With DFT (PBEsol), we obtain for L12 TiZn3 (No. 221) (remark: without LO-TO splitting) a highest phonon wavenumber at q = 0 (without LO–TO splitting) of 265 cm-1. Calculations on tetragonal intermetallic CuRu3 (No. 123) with DFT (PBEsol) yield a directionally averaged resistivity–mean free path product of 5.061 10⁻¹⁶ Ω m², a resistivity–mean free path product in the basal plane of 4.159 10⁻¹⁶ Ω m², a ρλ figure of merit for c-axis transport of 8.941 10⁻¹⁶ Ω m², a Poisson's ratio (Voigt–Reuss–Hill average) of 0.286, a longitudinal wave speed c_L in a polycrystal of 6.302 km s⁻¹ and a polycrystalline transverse sound velocity of 3.448 km s⁻¹. With DFT (PBEsol), we obtain for tetragonal GeRu2Ti (No. 123) a crystal density of 9.731 g/cc, an avg. NN distance r_NN of 2.608 Å, a lattice constant a of 3.049 Å, a c lattice constant of 5.924 Å and an average distance from the Ti site to its 8 nearest neighbors of 2.630 Å. Calculations on rhombohedral rubidium lanthanum oxide (RbLaO2) (No. 166) (at a pressure of 7.5 GPa) with DFT-LDA yield a calculated minimum vertical band gap of 2.845 eV. With DFT (PBE), we obtain for tetragonal titanium tantalum niobium carbide (Ti2TaNbC4) (No. 123) a DOS within ~0.2 eV of E_F of 0.317 states/eV per atom. With LDA (VWN), we obtain for cubic hafnium nickel germanide (HfNiGe) (No. 216) a hole conductivity effective mass (directional harmonic mean) of 0.538 m_0. With r2SCAN meta-GGA, we obtain for cubic titanium aluminum carbide (Ti3AlC) (No. 221) a DOS within ~0.2 eV of E_F of 0.564 states/eV per atom. With DFT-LDA, we obtain for tetragonal AlBN2 (No. 115) a CBM effective mass of 0.43 m_0. Calculations on K2NiF4-type Ba2O4Sn (-0.8% uniaxial strain parallel to [001]) with GLLB-SC yield a hole conductivity effective mass (directional harmonic mean) of 2.007 m_0. As measured, LaZn5 (P6/mmm) has a volume of 18.36 Å³/atom (296 K, diffraction). Calculations on LaZn5 (P6/mmm) with r2SCAN meta-GGA yield an atomic volume of 17.9 Å³/atom. Calculations on hcp Hf (No. 194) with PET-OMAD-S (machine-learned potential) (remark: without LO-TO splitting) yield a highest phonon wavenumber at q = 0 (without LO–TO splitting) of 115 cm-1. Calculations on Cs2AgAsBr6 (Fm-3m) with r2SCAN meta-GGA yield a Poisson's ratio (Voigt–Reuss–Hill average) of 0.309, a longitudinal wave speed c_L in a polycrystal of 3.045 km s⁻¹, a polycrystalline transverse sound velocity of 1.600 km s⁻¹ and a Debye temperature (elastic) of 166.2 K.